Simulation summary

rev-vdW-DF2 gives orthorhombic KLiTlTaSe4 (I222, orthorhombic) an average volume per atom of 27.4 Å^3/atom.

r²SCAN gives tetragonal CuIn3N2S2 (P-4m2, tetragonal) an average volume per atom of 18.2 Å^3/atom.

r²SCAN predicts that rhombohedral ordered Si0.125Ge0.875 (R3, rhombohedral) has an average volume per atom of 20.7 Å^3/atom.

In the lab, Cu3Sn (Cmcm) shows a volume of 14.28 Å³/atom (293 K, diffraction). r²SCAN gives Cu3Sn (I4/mmm) an average volume per atom of 14.0 Å^3/atom.

rSCAN predicts that YCuNiP2 (I-4m2) has an average volume per atom of 14.5 Å^3/atom.

SevenNet-0 (machine-learned potential) predicts that TiSiC2 (Pmc21) has an average volume per atom of 11.6 Å^3/atom.

r²SCAN predicts that GaAl2B2Sb5 (R3m) (-1% uniaxial strain along [0001]) has an average volume per atom of 24.6 Å^3/atom.

When unstrained Ti6O (P-31m) is measured, the volume is 15.43 Å³/atom (diffraction). PBEsol gives trigonal Ti6O (P-31m, trigonal) (+1% biaxial strain parallel to (11-20)) an average volume per atom of 15.0 Å^3/atom.

LDA gives trigonal SrInSiH (P3m1, trigonal) an average volume per atom of 20.1 Å^3/atom.

PBEsol predicts that Zr3SnO8 (P-43m) has an average volume per atom of 11.1 Å^3/atom.

rev-vdW-DF2 gives tetragonal In2Al (I4/mcm, tetragonal) an average volume per atom of 24.4 Å^3/atom.

PET-OMat-S (machine-learned potential) predicts that orthorhombic Rh2InSn3 (Fmm2, orthorhombic) has an average volume per atom of 20.1 Å^3/atom.